crystal  symmetry  case  observed  theory  remark  result
Ag₂H₂OS  #6  -  -  LDA+U  -  calculated band gap Eg 0.0 eV
CoAu2Ag  C2/m  +1.6% uniaxial strain along [100]  -  revPBE  -  net spin moment 0.4 Bohr magnetons per atom
GaSe  -  sheet  -  HSEsol  -  calculated band gap Eg 3.0 eV
Ti2N2O  Cmc21  -4.5% uniaxial strain along [100], other dimensions held  -  GW (G0W0@PBE)  -  calculated smallest valence-to-conduction band gap at the same k-point 3.627 eV
RhPt  #166  (101̄0) plane strained biaxially by -4.5%, remaining dimensions unchanged  -  LDA (VWN)  -  DOS within ~0.2 eV of EF 1.405 states/eV per atom; average band velocity magnitude at EF 4.978 10⁵ m/s
Mg₂SnSiO₆  #146  -  -  vdW-DF-C09  -  calculated smallest valence-to-conduction band gap at the same k-point 3.369 eV
Ti₂ZrMoC₄  #12  (001)-plane biaxial strain: -0.5%  -  r2SCAN  -  maximum distance from Ti to its first-shell neighbors 2.243 Å; εzz (z normal to the (001) plane) 0.266 %
MgZr  P-6m2  -  -  PBEsol  -  calculated band gap Eg 0.0 eV
InLi₃O₂  #166  -  -  SevenNet-0 (machine-learned potential)  doubtful: it relaxed to a cell whose proportions differ from the given one's by over 8%  Hill shear modulus 5.08 GPa; Young's modulus (Voigt–Reuss–Hill average) 14.70 GPa; C11 73.20 GPa; C12 51.55 GPa; C13 29.64 GPa; C33 60.49 GPa
purple gold (AuAl₂)  -  -  band gap 0 eV (a metal, no gap)  PW91  -  calculated band gap Eg 0.0 eV
zinc-blende TiC  F-43m  -  -  PBE  -  calculated band gap Eg 0.4 eV
Mg₂Cd₃Hg₃O₈  #6  -  -  PBEsol  -  crystal density 7.580 g/cm³; nearest-neighbor distance averaged over all atoms 2.070 Å; unit-cell edge length a 6.062 Å; unit cell dimension b 3.458 Å; c lattice constant 11.93 Å; interaxial angle β in the conventional cell 102.2 deg
Mn₃AuZn₂  #164  -  -  LAK  -  net spin moment 2.0 Bohr magnetons per atom
nickel monoaluminide (NiAl)  #166  starting prototype: CuPt  NiAl (CsCl structure, Pm-3m): band gap 0 eV (metallic, no gap)  LDA  -  calculated band gap Eg 0.0 eV
wurtzite cadmium oxide  #186  -  CdO (monteponite, Fm-3m): bulk modulus 148 GPa (298 K, isothermal, K' fixed at 4)  PET-OMAD-S (machine-learned potential)  -  compression modulus 102 GPa
CdZn4Se5  I-4m2  -2% uniaxial strain along [001]  -  PBE  -  unit-cell edge length a 4.143 Å; c lattice constant 28.70 Å; crystal density 5.183 g/cm³; nearest-neighbor distance averaged over all atoms 2.504 Å; smallest first-neighbour distance of zinc 2.485 Å; maximum distance from Zn to its first-shell neighbors 2.491 Å
antifluorite sodium selenide  #225  -  volume 26.31 Å³/atom (diffraction)  PBEsol  -  average volume per atom 26 Å³/atom
Sn4S5Se3  Cm  -1.6% biaxial strain in the (001) plane  -  PBEsol  -  CBM effective mass 0.29 m_e
RuCo₄Ni₂  #8  (010)-plane biaxial strain: +0.8%  -  LDA  -  DOS within ~0.2 eV of EF 1.410 states/eV per atom; spin polarisation of the electronic states near the Fermi level -22.04 %; largest on-site spin moment 1.440 Bohr magnetons
CrGaBr₆  -  2D form  -  PBE  -  net spin moment 0.4 Bohr magnetons per atom
Na3SI  Pm-3m  -  -  PBE+D3(BJ)  -  calculated band gap Eg 2.6 eV
LaCrO3  R-3c  -  LaCrO3 (Pnma): formation enthalpy -3.184 eV/atom (298.15 K, from solid-state cell emf measured at 875-1175 K)  PBE  -  enthalpy of formation -2.8 eV/atom
InAl₂P₂As  #156  -  -  MS2  -  calculated smallest valence-to-conduction band gap at the same k-point 1.597 eV
TaWSi₄  #65  -2.25% uniaxial strain parallel to [001]  -  PBEsol  -  maximum distance from Si to its first-shell neighbors 2.684 Å; average lateral strain 0.312 %